* orthorhombic LiCrTcO4 (Cmc21): r2SCAN+U largest atomic moment 2.45 μB, lead of parallel spins over the best other order -108 meV per magnetic atom
* orthorhombic AlOF (Pmn21): DFT-PBE volume 11.0 Å³ per atom
* monoclinic La2CuTiO6 (P21/c): DFT (r2SCAN) density 6.54 g/cm³, energy above competing phases 27 meV/atom, cohesive energy 6.42 eV/atom
* Fe2O(AsO4) (I41md): r2SCAN+U largest altermagnetic splitting 0.33 eV, mean altermagnetic splitting 0.112 eV, lead of the best altermagnetic order over the best other 19.2 meV per magnetic atom
* triclinic Ag3F8 (P-1): DFT (r2SCAN) energy of formation -1.19 eV per atom
* La4MgO4Te3 (R-3m): hybrid DFT (HSE06) calculated band gap 2.06 eV
* hexagonal Nb6BS3 (P6322): DFT (LDA) calculated band gap 0.00 eV
* BaFe2O4 (C2/c): DFT (r2SCAN) largest atomic moment 3.46 μB, magnetisation 0.00 T, lead of parallel spins over the best other order -459 meV per magnetic atom [measured: BaFe2O4 (gamma, stuffed tridymite, orthorhombic Cmc2_1, Cmc21): ordered moment 3.74 μB (for Fe, 300 K, neutron powder diffraction)]
* orthorhombic AgPdMoCl6 (P21212): r2SCAN+U+rVV10 energy of formation -0.88 eV per atom
* rhombohedral CdCN2 (R3m): hybrid DFT (HSE06) calculated least direct gap 3.22 eV
* tetragonal Sc3Zr2TiSi4 (P-4n2): DFT-PBE density 4.30 g/cm³, energy above competing phases 50 meV/atom, cohesive energy 5.61 eV/atom, states at Fermi level 0.82 per eV per atom
* monoclinic Cs3Sc2Sb3 (C2/m): DFT (r2SCAN) net moment 0.00 μB per atom
* V2Si2O7 (C2/m): DFT-PBE density 3.74 g/cm³, energy above competing phases 126 meV/atom, cohesive energy 6.22 eV/atom, states at Fermi level 0.60 per eV per atom
* tetragonal TlBa4Cu3O8 (I4/mmm): r2SCANh largest atomic moment 0.56 μB, magnetisation 0.00 T
* CrO(SO4) (Cm): r2SCAN+U largest atomic moment 2.19 μB, magnetisation 0.00 T, lead of parallel spins over the best other order -8 meV per magnetic atom
* BaNiF5 (P4/mmm): r2SCAN+U net moment 0.00 μB per atom